Compound & Space group & System & Theory & Computed E$_g$ [eV] & observed \\
\hline
monoclinic Ga$_8$P$_5$As$_3$ & Pm & +1% biaxial strain in the (100) plane & DFT (LDA) & 0.66 & - \\
Sc2O3 & R-3c & - & DFT-PBEsol & 4.17 & Sc2O3 (Ia-3): optical gap 5.65 eV (polycrystal, Tauc analysis of the UV absorption edge) \\
chalcopyrite NaPN$_2$ & I$\bar{4}$2d & -1.6% biaxial strain in the (001) plane & GW (G₀W₀@PBEsol) & 6.49 & - \\
trigonal W$_2$SSe$_3$ & P3m1 & +1.5% biaxial strain in the (0001) plane & HSE06@PBE & 1.21 & - \\
Pd6GeSi2 & P-6 & -2.25% uniaxial strain along [0001] & rev-vdW-DF2 & 0.00 & - \\
vacancy-ordered double perovskite cesium hexachlorostannate & Fm$\bar{3}$m & +1.5% biaxial strain in the (001) plane & HSE06@PBE & 4.02 & unstrained Cs2SnCl6 (vacancy-ordered double perovskite, Fm-3m): band gap 3.9 eV \\
tetragonal PbSnO$_3$ (lead metastannate) & P4mm & - & hybrid DFT (HSE06) & 2.50 & PbSnO3 (Fd-3m): band gap 2.8 eV (powder, UV-vis diffuse reflectance) \\
SbSi2TaO8 & I-4m2 & - & HSE06@PBE & 2.30 & - \\
monoclinic WMo$_3$N$_2$ & C2/m & +2% biaxial strain in the (010) plane, other dimensions held & DFT (r2SCAN) & 0.00 & - \\
orthorhombic AlBN$_2$ & Amm2 & at 3 GPa & rev-vdW-DF2 & 3.16 & - \\
ordered AlTe₀.₂₅Se₀.₂₅S₀.₅ & #156 & - & PBE0@PBE & 1.56 & - \\
orthorhombic Au$_2$O$_3$ (gold(III) oxide) & Fdd2 & - & HSE06@PBE & 2.50 & - \\
wurtzite gallium phosphide & P6$_3$mc & - & WC & 1.17 & GaP (P63mc): band gap 2.19 eV (nanostructure, film, 10 K, photoluminescence excitation) \\
orthorhombic SnSiO$_4$ & Cmmm & -4.5% biaxial strain in the (100) plane, other dimensions held & GW (G₀W₀@LDA) & 5.59 & - \\
Ge2As2Te5 & P-3m1 & at 6 GPa & TASK & 0.00 & - \\
γ-CuI & F-43m & -2.25% biaxial strain in the (111) plane & GW (G₀W₀@PBEsol) & 2.17 & unstrained CuI (F-43m): band gap 3.0 eV \\
orthorhombic Ru$_4$IrCu$_3$Al$_6$ & Amm2 & +1.5% biaxial strain in the (001) plane, other dimensions held & DFT (r2SCAN) & 0.00 & - \\
zinc-blende ZnS & F-43m & - & DFT (LDA) & 1.97 & band gap 3.6 eV (sphalerite) \\
tetragonal NaYGe$_2$O$_6$ & P4/mmm & at 4 GPa & HSE06@PBE & 2.98 & - \\
WMoSe4 & Pmma & - & GW (G₀W₀@PBEsol) & 1.07 & Mo0.5W0.5Se2 (monolayer, P63/mmc): optical gap 1.65 eV (monolayer, 12 K, photoluminescence) \\
B27 titanium monosilicide & - & +1.6% uniaxial strain along [010], other dimensions held & LAK & 0.00 & unstrained TiSi (Pnma): band gap 0 eV (metallic, no gap) \\
trigonal W$_3$Re$_7$ & P3m1 & - & AM05 & 0.00 & - \\
Hf3S5Te & - & sheet, +1.5% biaxial strain in its plane & DFT-PBE & 1.10 & - \\
tetragonal SnSi$_3$ & P$\bar{4}$m2 & - & DFT-PBE & 0.20 & - \\